Simulation summary

gamma-tellurium dioxide in P2₁2₁2₁, Be at the Te position, 1/8 substitution by r2SCAN -> calculated largest spacing between adjacent energy levels near the Fermi level 3.212 eV, calculated gap between the highest occupied and lowest unoccupied levels 3.212 eV; vs experiment: TeO2 (P41212): optical gap 3.69 eV (from a Tauc plot for an indirect gap, at room temperature, by diffuse reflectance, on a powder)
orthorhombic IrGe₄ in Ccce by optB88-vdW -> calculated bandgap energy 0.0 eV